Calculated properties

C17H21BrO (#4)
functional: r2SCAN+rVV10
V/N: 9.0 Å³ per atom

Ta2WMn (#51)
functional: DFT-r2SCAN
V/N: 15.6 Å³ per atom

MgCr2O7 (#4)
functional: DFT-r2SCAN
V/N: 14.3 Å³ per atom

CuZnSi4O10 (#130)
functional: DFT-r2SCAN
V/N: 11.8 Å³ per atom

C3H5N3O5Sr (Ima2)
functional: r2SCAN+rVV10
V/N: 9.0 Å³ per atom

AgGe2SiP4 (#42)
functional: DFT-r2SCAN
V/N: 20.3 Å³ per atom

Sc4NiPd2Ag (#166)
functional: DFT-r2SCAN
V/N: 17.8 Å³ per atom

MoMnCo4 (#216)
functional: DFT-r2SCAN
V/N: 12.1 Å³ per atom

Pd3Zn (#139)
functional: DFT-r2SCAN
V/N: 14.5 Å³ per atom

K3AlF6 (Fm-3m)
functional: DFT-r2SCAN
V/N: 15.6 Å³ per atom

CaAg4In8 (I4/mmm)
functional: DFT-r2SCAN
V/N: 22.7 Å³ per atom

Ba21Si2O5 (#227)
functional: DFT-r2SCAN
V/N: 42.4 Å³ per atom

Y2FeAlC (#123)
functional: DFT-r2SCAN
V/N: 18.8 Å³ per atom

Sc3Au5 (#123)
functional: DFT-r2SCAN
V/N: 18.6 Å³ per atom

ordered Sr2CuW0.8Mo0.2O6 (#87)
functional: r2SCAN+U
V/N: 12.4 Å³ per atom

ZrFeZn2 (#63)
functional: DFT-r2SCAN
V/N: 15.7 Å³ per atom

Cd2AsCl2 (#14)
functional: r2SCAN+rVV10
V/N: 25.5 Å³ per atom
expt.: volume 25.63 Å³/atom (diffraction)

Hf2TiNbN (#123)
functional: DFT-r2SCAN
V/N: 16.5 Å³ per atom

LiCdMnCl6 (#102)
functional: r2SCAN+U
V/N: 23.3 Å³ per atom

ordered La3NSe1.5S0.5 (#12)
functional: DFT-r2SCAN
V/N: 24.4 Å³ per atom

Ir2Si (Pnma)
functional: DFT-r2SCAN
V/N: 13.4 Å³ per atom

TaW5Mo4 (#123)
functional: DFT-r2SCAN
V/N: 16.0 Å³ per atom

MnHP2O7 (P21/c)
functional: r2SCAN+U
V/N: 11.2 Å³ per atom
expt.: volume 11.04 Å³/atom (diffraction)

ordered Mg0.5Zn1.5PtSi (#156)
functional: DFT-r2SCAN
V/N: 15.4 Å³ per atom

Tl2Pb2NpO6 (#12)
functional: DFT-r2SCAN
V/N: 20.2 Å³ per atom

Ba12MgAg5 (Immm)
functional: DFT-r2SCAN
V/N: 45.3 Å³ per atom

ZnGa8 (#139)
functional: DFT-r2SCAN
V/N: 17.4 Å³ per atom

C11H7AuIN (#2)
functional: r2SCAN+rVV10
V/N: 12.6 Å³ per atom
expt.: volume 13.35 Å³/atom (296 K, diffraction)

Cs4EuBr6 (#167)
functional: r2SCAN+rVV10
V/N: 42.0 Å³ per atom

LaZn2Al2 (#129)
functional: DFT-r2SCAN
V/N: 19.9 Å³ per atom
expt.: LaZn2Al2 (I4/mmm): volume 20.29 Å³/atom (diffraction)

Ca3Ag4Al4 (#217)
functional: DFT-r2SCAN
V/N: 22.6 Å³ per atom

RhPd3Zn4 (#47)
functional: DFT-r2SCAN
V/N: 13.7 Å³ per atom